crystal & theory & K$_0$ [GPa] & experiment \\
\hline
NaCl-type strontium monoxide & MACE-MPA-0 (machine-learned potential) & 86 & bulk modulus = 88 GPa (ultrasonic pulse-echo) \\